formula  symmetry  system  expt.  theory  remark  computed band gap [eV]
HfZrO4  P-4m2  +2.4% biaxial strain in the (001) plane  -  DFT (PBEsol)  -  3.72
L12 Pd3Fe  -  pressure: 5 GPa  Pd3Fe (Pm-3m) at ambient pressure: band gap = 0 eV (a metal, no gap)  HSEsol  -  0.00
Ag2HgGeSe2Te2  P1  -  -  GW (G0W0@HSE06)  doubtful  0.90
SnC2N2Se2  P-1, No. 2  -  -  GW (G0W0@r2SCAN)  -  3.47
Ti3C2Si  P63/mmc  at 1.5 GPa  Ti3C2Si (P63/mmc) at ambient pressure: band gap = 0 eV (a metal, no gap)  r2SCAN+rVV10  -  0.00
AlCu2Nb  P6_3/mmc, No. 194  -  -  HSE06 hybrid DFT  -  0.00
Be2KBO3F2  R-3c, No. 167  -  Be2KBO3F2 (R32): optical gap = 9.7 eV (7 K, lowest)  HSE06 hybrid DFT  -  8.19
TaAu3  Pmmn  -  -  HISS  -  0.00
NiSrBaSbO6  F-43m, No. 216  +1% biaxial strain parallel to (001)  -  PBEsol+DMFT  -  0.00
Ba2CPNIBr  Pm, No. 6  -  -  HLE17  -  3.28
SPF3  Pnma, No. 62  -  -  GLLB-SC  -  4.96
Y3PdIn5  P-62m  +0.75% uniaxial strain along [1-100]  -  HSE06 hybrid DFT  -  0.00
C22H14N2  P2_1/c, No. 14  pressure: 4 GPa  -  r2SCAN0  -  3.44
PtNb  P4/nmm, No. 129  same cell size and shape as NbCu  unstrained PtNb (phase not stated): band gap = 0 eV (a metal, no gap)  DFT-LDA  -  0.00
CrAs2  Pnnm  spins parallel  -  HSE12s  -  0.00
RhPdNi2Si2  P4mm  on the lattice of RhPdNi2Ge2  -  DFT-LDA  -  0.00
Ti4Sn3SrO12  Amm2, No. 38  -0.5% strain applied along the [010] axis  -  M06-SX  -  2.82
AlCu3Ni3Rh  R3m, No. 160  -  -  HSE06 hybrid DFT  -  0.00
PbFe3Te2  P6_3/mmc, No. 194  -  -  PBEsol+DMFT  -  0.00
MgCa2O2I2  C2/m, No. 12  -  -  HSE06 hybrid DFT  -  4.42
BaCu2SiSe4  I222  -0.8% uniaxial strain along [100]  unstrained BaCu2SiSe4 (P3221): band gap = 2.62 eV (powder)  r2SCAN meta-GGA  -  0.96
Ti2PSb  P6_3/mmc, No. 194  +2% strain applied along the [11-20] axis  -  HSE06 hybrid DFT  -  0.00
Sn2Se  P63/mmc  -  -  HSE06 hybrid DFT  -  0.00
MgCoC4N4Se4  I-4  -  -  GW (G0W0@r2SCAN)  -  3.71
InRh2Fe  Pm-3m, No. 221  -  -  PBEsol+DMFT  -  0.00
Sn8PdAgNi4  C2/m, No. 12  biaxially strained by -3% in the (001) plane, cell otherwise fixed  -  HISS  -  0.00
WVCN  P3m1, No. 156  +1.6% strain applied along the [1-100] axis  -  DFT (PBEsol)  -  0.00
Sn2Co4Cr3  P-3m1, No. 164  -  -  HSE06 hybrid DFT  not the ground state  0.00
Al2Fe3Si  P-3m1, No. 164  biaxially strained by +2% in the (0001) plane, cell otherwise fixed  -  PBEsol+DMFT  -  0.00
L12-ordered PtFe3  -  +1% biaxial strain parallel to (111)  -  PBEsol+DMFT  -  0.00
18R-tin diselenide  R-3m, No. 166  pressure: 2 GPa  SnSe2 (P-3m1) at ambient pressure: band gap = 1.02 eV  B3PW91  -  1.41
Y2Mg  I4/mmm, No. 139  same cell size and shape as MgLa2  -  mBEEF  -  0.00